At the DFT-r2SCAN level, GaB4As3PSb [P1, triclinic] (remark: without LO-TO splitting) shows a highest zone-center phonon of 692 cm⁻¹. At the DFT (LDA) level, B19 VPt [Pmma] (remark: without LO-TO splitting) shows a highest zone-center phonon of 275 cm⁻¹. According to DFT-r2SCAN, AlPb2Ir3 [P4/mmm, tetragonal] (remark: without LO-TO splitting) has a highest zone-center phonon of 328 cm⁻¹. At the DFT-PBEsol level, Zr2TiSiO8 [Imm2] (remark: without LO-TO splitting) shows a highest zone-center phonon of 824 cm⁻¹. At the PET-MAD-S 1.6 (machine-learned potential) level, titanium [P6/mmm, hexagonal] (uniaxial [0001] strain of +0.75%) (remark: without LO-TO splitting) shows a highest zone-center phonon of 215 cm⁻¹. At the HISS level, Ba2BiSbO6 [R-3] (on the lattice of Sr2BiSbO6) (remark: without LO-TO splitting) shows a highest zone-center phonon of 799 cm⁻¹. At the DFT-r2SCAN level, Cu2Pd3Ge [Cmmm, orthorhombic] (remark: without LO-TO splitting) shows a highest zone-center phonon of 216 cm⁻¹. According to DFT-PBEsol, Al2In2N3P [Cm, monoclinic] (remark: without LO-TO splitting) has a highest zone-center phonon of 671 cm⁻¹. According to DFT-PBEsol, V4Hf [C2/m, monoclinic] (with the lattice vectors of HfNb4) (remark: without LO-TO splitting) has a highest zone-center phonon of 187 cm⁻¹. According to DFT-PBEsol, RuCo2Si2 [I4/mmm, tetragonal] ((001) plane strained biaxially by +2%, remaining dimensions unchanged) (remark: without LO-TO splitting) has a highest zone-center phonon of 487 cm⁻¹. At the optB88-vdW level, BiIn4Sb3 [P-43m, cubic] (uniaxial [001] strain of +0.8%) (remark: without LO-TO splitting) shows a highest zone-center phonon of 158 cm⁻¹. According to PET-OMAD-S (machine-learned potential), SrTe2 [I4/mcm, tetragonal] (remark: without LO-TO splitting) has a highest zone-center phonon of 176 cm⁻¹. According to r2SCAN+rVV10, BiTeH [P-1, triclinic] (remark: without LO-TO splitting) has a highest zone-center phonon of 4311 cm⁻¹. According to DFT-r2SCAN, In4AuPd2 [C2/m, monoclinic] (remark: doubtful: the k-mesh, or the interpolation on it, may be too coarse; without LO-TO splitting) has a highest zone-center phonon of 164 cm⁻¹. According to rVV10, diindium pentatelluride [C2/m, monoclinic] (ε = +2.25% along [010], all other strain components zero) (remark: without LO-TO splitting) has a highest zone-center phonon of 181 cm⁻¹. At the DFT-PBEsol level, SnLuLa2N [P4/mmm, tetragonal] (remark: without LO-TO splitting) shows a highest zone-center phonon of 361 cm⁻¹. At the MACE-MPA-0 (machine-learned potential) level, AlInMgO4 [Imma, orthorhombic] (remark: without LO-TO splitting) shows a highest zone-center phonon of 637 cm⁻¹. At the MACE-MPA-0 (machine-learned potential) level, InZnTi4N2 [P-6m2, hexagonal] (remark: without LO-TO splitting) shows a highest zone-center phonon of 499 cm⁻¹. According to DFT-r2SCAN, GaInHgTe4 [I-4, tetragonal] (remark: without LO-TO splitting) has a highest zone-center phonon of 209 cm⁻¹. According to DFT-PBEsol, Al6TiLu [P-6m2, hexagonal] (remark: without LO-TO splitting) has a highest zone-center phonon of 332 cm⁻¹. At the MACE-MPA-0 (machine-learned potential) level, TaCsTeO6 [P312, trigonal] (remark: without LO-TO splitting) shows a highest zone-center phonon of 699 cm⁻¹. According to DFT (LDA), WC-type molybdenum monophosphide (-3% equibiaxial strain in (11-20)) (remark: without LO-TO splitting) has a highest zone-center phonon of 448 cm⁻¹. As measured, unstrained MoP (P-6m2) has a highest zone-centre phonon of 409 cm⁻¹ (single crystal, Raman at room temperature). According to PET-OMat-S (machine-learned potential), BaLiSb [P63/mmc, hexagonal] (remark: without LO-TO splitting) has a highest zone-center phonon of 315 cm⁻¹. At the PET-OMAD-S+D3(BJ) (machine-learned potential) level, AlGa3As4 [R3m, rhombohedral] (remark: without LO-TO splitting) shows a highest zone-center phonon of 373 cm⁻¹.